Calculated properties

Li<sub>5</sub>Ba<sub>6</sub>Cu<sub>5</sub>MgGe<sub>4</sub>Si<sub>2</sub>S<sub>24</sub> in P1 was studied in DFT-r2SCAN, where its net moment equals 0.00 μB per atom.
Within DFT-r2SCAN, Mg2Si2AsP3 in C2 is found to have a volume of 21.4 Å³ per atom.
Within HSE06, as a correction to r2SCAN, LiBa<sub>3</sub>TeF<sub>5</sub>(104) surface in P4/nmm is found to have an ionisation energy by HSE06 of 4.32 eV and an electron affinity by HSE06 of 0.83 eV.
Mg6ZnAlSbTe7 in Pmn21 was studied in HSE06 with spin-orbit coupling where it matters, averaged at 300 K, over all directions, where its mean hole mass in HSE06 equals 0.52 mₑ.
Within DFT-r2SCAN, Ni<sub>13</sub>Ir<sub>3</sub> in Amm2 is found to have a volume of 11.4 Å³ per atom.
Within DFT-r2SCAN, YSc<sub>2</sub>CdN(001) surface in P4/mmm is found to have a surface energy of 1.31 J/m².
Within r2SCAN+rVV10, Zr<sub>8</sub>TiNbZn<sub>2</sub>Sb<sub>4</sub> in P4<sub>2</sub>/mcm is found to have a volume of 20.4 Å³ per atom.
Within DFT-r2SCAN, CsLi<sub>4</sub>BaSrLaAl<sub>12</sub>N<sub>16</sub>(110) surface in I-4 (remark: may be polar) is found to have a surface energy of 1.62 J/m².
A neutral missing aluminum atom (v<sub>Al</sub>) in KNa<sub>3</sub>Al<sub>4</sub>Te<sub>6</sub> in C2/m (Al-rich limit) was studied in DFT-r2SCAN, where its defect formation energy equals 1.95 eV.
Ba<sub>6</sub>Hf<sub>4</sub>O<sub>13</sub> in P4/mmm was studied in DFT-r2SCAN, where its volume equals 16.9 Å³ per atom.
Within DFT-r2SCAN, a neutral Y vacancy in Y4HfNb2O12 in C2/m is found to have a change of the net moment by a vacancy of 1 μB.
Experimentally, Al0.5Ga1.5O3 (alloy, monoclinic beta, C2/m) has a band gap of 5.15 eV (film, XPS energy loss onset). Within G₀W₀@r2SCAN, Ga3AlO6 in Pna21 is found to have a calculated band gap by G0W0 of 5.71 eV.
AgBeAlTe3 in Cc was studied in DFT-HSE06, where its calculated least direct gap equals 2.77 eV.
Within r2SCAN+rVV10, Zn<sub>2</sub>InSbN<sub>4</sub> in Pmn2<sub>1</sub> is found to have a bulk modulus of 153 GPa.
In15IrO24 in R-3 was studied in DFT-HSE06, where its calculated least direct gap equals 1.05 eV, its calculated band gap with spin-orbit coupling equals 0.71 eV, its density equals 7.41 g/cm³ and its energy above competing phases equals 6 meV/atom.
Within DFT-r2SCAN, Zr<sub>3</sub>Co<sub>4</sub>Ge<sub>4</sub> in Immm is found to have a bulk modulus of 155 GPa.
Within DFT-r2SCAN, CaHfN<sub>2</sub> in I4<sub>1</sub>/amd is found to have a volume of 12.9 Å³ per atom.
Ag7MnGaSn3Te4Se8 in P1 was studied in r2SCAN+rVV10, where its shear modulus equals 12 GPa and its Young's modulus equals 32 GPa.
Within DFT-r2SCAN, W<sub>2</sub>MoGeSi<sub>5</sub> in I4mm is found to have a calculated band gap of 0.00 eV.
Within r2SCAN+rVV10, La<sub>4</sub>LuON<sub>4</sub> in C2/m is found to have a shear modulus of 78 GPa and a Young's modulus of 196 GPa.
Within r2SCAN+rVV10, against HSE06's band edges, interstitial H in BSe in C2/m (remark: relaxed again to an a axis 12% shorter than its try's) is found to have a defect's donor level, below the conduction-band bottom of 1.61 eV, a defect's acceptor level, above the valence-band top of 1.39 eV, a defect's deepest level, from the nearer band edge of 1.39 eV and a formation energy of interstitial H⁺ at the valence-band top of 0.99 eV.
Within RPBE, Co<sub>3</sub>SbTe<sub>3</sub>Se<sub>2</sub>(100) surface in P2<sub>1</sub> (slab: large) is found to have an adsorption energy of COOH by RPBE of -0.12 eV, an adsorption energy of HCOO by RPBE of -0.29 eV and an adsorption energy of COOH less that of HCOO by RPBE of 0.18 eV.
LiGa3O2N2 in Pmc21 was studied in DFT-r2SCAN (remark: no self-trapped carrier was found), where its hole self-trapping energy equals 0.00 eV.
Zr<sub>6</sub>HgAl<sub>6</sub>C<sub>9</sub>Sb<sub>2</sub> in P-3m1 was studied in r2SCAN+rVV10 (remark: with spin-orbit coupling), where its energy above competing phases equals 31 meV/atom.
LaVO4 in P21/c was studied in DFT-r2SCAN, where its energy of formation equals -3.28 eV per atom.
ZnInSb<sub>2</sub>Se<sub>4</sub>S<sub>2</sub> in P2<sub>1</sub>/m was studied in r2SCAN+rVV10, where its density equals 5.20 g/cm³, its energy above competing phases equals 90 meV/atom, its cohesive energy equals 3.13 eV/atom and its states at Fermi level equals 0.39 per eV per atom.
Within DFT-HSE06, KSr<sub>2</sub>Y<sub>2</sub>Ge<sub>2</sub>O<sub>8</sub>(AsO<sub>4</sub>) in P2<sub>1</sub>/m is found to have an energy of formation of -2.46 eV per atom.
Within DFT-r2SCAN, Ag<sub>3</sub>Ga<sub>2</sub>Te<sub>5</sub>(001) surface in C2 (slab: large) is found to have an adsorption energy of COOH by r2SCAN of 0.04 eV, an adsorption energy of HCOO by r2SCAN of 0.01 eV and an adsorption energy of COOH less that of HCOO by r2SCAN of 0.03 eV.
Within DFT-r2SCAN, TiNb<sub>15</sub>Co<sub>16</sub>Ge<sub>12</sub>Si<sub>4</sub>(12-32) surface in R3m (NM calculation) is found to have a surface energy of 2.80 J/m².
Mn<sub>2</sub>Co<sub>5</sub>Ir<sub>9</sub> in P-6m2 was studied in DFT-r2SCAN, where its energy of formation equals -0.03 eV per atom.
Measurements on AlWO4 (C2/m) find a volume of 9.78 Å³/atom (diffraction). AlWO<sub>4</sub> in P2<sub>1</sub>/c was studied in r2SCAN+U, where its volume equals 10.1 Å³ per atom.
Hf4Ru5Si in P4/mmm was studied in DFT-r2SCAN, where its bulk modulus equals 219 GPa.